Simulation summary

Lu3TlC [Pm-3m] by DFT-PBEsol => volume 21.0 Å³ per atom
Ba3SnS4 [Pmm2] by DFT-r2SCAN => volume 31.4 Å³ per atom
CuInSnTeSe3 [P1] by DFT-HSE06 => volume 28.6 Å³ per atom
BaB6 [Pm-3m] by DFT-HSE06 => volume 11.0 Å³ per atom; vs experimental value: volume 11.11 Å³/atom (diffraction)
CaIrRhO6 [P-31m] by SevenNet-l3i5 (machine-learned potential) => volume 13.1 Å³ per atom
La2AuZnSi2 [P-6m2] by DFT-PBEsol => volume 22.3 Å³ per atom
BaPtGe2 [R-3m] by DFT-PBEsol => volume 23.0 Å³ per atom
WOF4 [C2/c] by rVV10 => volume 14.8 Å³ per atom; vs experimental value: WOF4 (C2/m): volume 14.86 Å³/atom (diffraction)
Hf3Ir [Pm-3n] by LAK => volume 19.8 Å³ per atom
BaMn2N3 [Cmcm] by DFT-r2SCAN => volume 15.0 Å³ per atom
Hg2SnBi5 [Cm] by DFT-PBEsol => volume 28.8 Å³ per atom
CdHg3Te4 [I-42m], +2% biaxial strain in the (100) plane by DFT-HSE06 => volume 35.8 Å³ per atom
SmFeSn [P4/nmm] by DFT-PBEsol => volume 22.6 Å³ per atom
ordered SnS1.5Se0.5 [C2/m], biaxially strained by +2% in the (001) plane by r2SCAN+D3(BJ) => volume 24.8 Å³ per atom
InNbP2O8 [C2/m], at 3 GPa by DFT-HSE06 => volume 14.7 Å³ per atom
Cs4CdIn2Cl12 [R-3m] by DFT-PBEsol => volume 29.1 Å³ per atom
Ag2ZnSnS4 [P-42m], P-42m order with 33% unlike pairs by DFT-PBEsol => volume 22.8 Å³ per atom
Mo4IrRhCu2 [P4/mmm] by DFT-HSE06 => volume 14.0 Å³ per atom
CoPd2Ni4 [R3m] by EAM (force field) => volume 12.3 Å³ per atom
NiPtBi3 [P21/m], at 6 GPa by DFT-HSE06 => volume 21.5 Å³ per atom
SnReS4 [C2/m] by r2SCAN+rVV10 => volume 21.4 Å³ per atom
Co3Ga2Sn2 [R-3m] by PET-OMat-S (machine-learned potential) => volume 15.2 Å³ per atom
Ti7Bi [I4/mmm], biaxially strained by -1.5% in the (110) plane by DFT-r2SCAN => volume 17.8 Å³ per atom
CuNi2InSb [P3m1] by vdW-DF-cx => volume 15.7 Å³ per atom
Pb2SnSiSb4 [I-4] by DFT-r2SCAN => volume 28.3 Å³ per atom
Mn2Ag [I4/mmm] by DFT-r2SCAN (remark: not the ground state) => volume 15.9 Å³ per atom
AuPF6 [Fm-3m] by DFT-r2SCAN (remark: doubtful) => volume 17.5 Å³ per atom
CoAu2Pd [P4/mmm] by MACE-MPA-0 (machine-learned potential) => volume 15.7 Å³ per atom
Ba2IrRhTa2F2 [P-4m2] by DFT-r2SCAN => volume 25.2 Å³ per atom
Zn3SnPb2As3Sb3 [Cm] by PET-MAD-S 1.6 (machine-learned potential) => volume 29.0 Å³ per atom
W2Co2NiRh [C2] by PET-OMAD-S (machine-learned potential) => volume 12.5 Å³ per atom
CrPd6In [P4/mmm], +1% strain applied along the [100] axis by DFT-PBEsol => volume 14.9 Å³ per atom